DFT results

| compound | symmetry | case | theory | calculated band gap [eV] | experimental value |
|---|---|---|---|---|---|
| GeO4Zr | Cmmm | (010) biaxial strain, ε = -0.8% | r²SCAN | 2.04 | - |
| AlGa2InSe3Te | Cm | (100) biaxial strain, ε = -0.8% | B1WC | 1.58 | - |
| ScO2 | Immm | - | HSE | 5.03 | - |
| L12 Al3Ti | Pm-3m | - | HSE12s | 0.00 | Al3Ti (phase not stated): band gap = 0 eV (metallic, no gap) |
| CdSeTeZn | R3m | - | LDA | 0.64 | - |
| NaS2Y | P-3m1 | - | WC | 2.14 | NaS2Y (R-3m): band gap = 4.01 eV (doped, band edge in photoluminescence excitation) |
| Al4As4BN | R3m | - | r²SCAN | 0.17 | - |
| GaN2Y | P2/m | - | r2SCAN0 | 3.09 | - |
| P2SnZn | P-4m2 | - | LDA | 0.40 | P2SnZn (chalcopyrite, I-42d): band gap = 1.6 eV (direct, approximate value) |
| GeSi2 | I41/amd | - | GFN1-xTB (tight binding) | 0.17 | - |
| Au3GaAlSb5 | R3m | - | HSEsol+SOC | 0.00 | - |
| InNSn3 | Pm-3m | - | LDA | 0.00 | - |
| AgCd2CuLa2P4 | Cm | fixed Mg2La2CuAgP4 cell | HSE12 | 1.10 | - |
| BeCd4MgSe2Te4 | C2 | uniaxially strained by +2% along [010] | LDA | 0.67 | - |
| CdO5Sn2 | Cmcm | - | HSE | 2.14 | - |
| As2CsRbZn2 | P-3m1 | - | PBE0 | 1.65 | - |
| ScAl3AsS3 | Immm | - | HSE | 0.00 | - |
| F6NiSr | R-3m | at 8 GPa | M11 | 9.64 | - |
| LiTaTe2 | P63/mmc | - | HSE | 0.89 | - |
| MgSb2Sr2 | Cmc21 | uniaxially strained by -1.6% along [001] | TASK | 1.85 | - |
| stannite CdCu2S4Sn | I-42m | at 1.5 GPa | HSE | 1.22 | CdCu2S4Sn (tetragonal, I-42m) at ambient pressure: band gap = 1.39 eV |
| BLaNTi | P4/nmm | - | HSE | 0.00 | - |
| AgPdSc | Cmcm | +3% [010]/[100] shear strain | HSE | 0.00 | - |
| Ge4Sn | R3m | uniaxially strained by +1.6% along [0001] | HSE | 0.00 | - |